Calculated properties

Compound, Symmetry, Method, Volume [Å³/atom], experiment
La12Pd24Zn8Ga, Pm-3m, r2SCAN meta-GGA, 20.3, -
TaCuAg2S4, P-42m, r2SCAN meta-GGA, 25.4, -
HfH2TeO6, Cm, r²SCAN+D4, 11.4, -
Mg16Sb8N23F, P1, r2SCAN meta-GGA, 13.6, -
inverse spinel In2MgO4, Imma, r2SCAN meta-GGA, 12.5, -
Bi2Sn12CdPt2Ir11, P-3m1, r2SCAN meta-GGA, 20.4, -
Mg3Al6Si2C8, P21/c, r2SCAN meta-GGA, 11.1, -
kotoite-type Mg3B2O6, -, r²SCAN+rVV10, 9.2, volume = 9.29 Å³/atom (diffraction)
ordered Sr0.8Ca0.2O, C2/m, r2SCAN meta-GGA, 16.5, -
Sr2CN2F2, Cmce, r²SCAN+rVV10, 14.7, -
GeSi2O6, C2, r2SCAN meta-GGA, 12.9, -
Zn2SrP2, P-3m1, LAK, 21.2, -
Zn2Ba4O, I4/mmm, r2SCAN meta-GGA, 35.0, -
CaPdO2, I41/amd, r²SCANh, 12.0, -
Ag3Sb, P6_3/mmc, DFT (PBEsol), 18.6, Ag3Sb (Pmm2): volume = 18.93 Å³/atom (diffraction)
Ni2GaSn, P21, r²SCAN+rVV10, 13.9, -
LuSeI, Pmmn, HSE06 hybrid DFT, 38.4, -
MnNi9O10, C2/m, r²SCAN+U, 9.3, -
CdAs4, P2_1/c, r2SCAN meta-GGA, 24.6, -
Ga, Fm-3m, r2SCAN meta-GGA, 17.9, "Ga (Cmcm): volume = 18.68 Å³/atom (257 K, diffraction)"
GaScS3, Cmc2_1, r²SCAN+rVV10, 21.7, -
Cu18BeO, R3m, r2SCAN meta-GGA, 11.5, -
Be2NaBO4, I-42m, r2SCAN meta-GGA, 7.6, -
NaSrP, P-62m, r²SCAN+rVV10, 25.1, -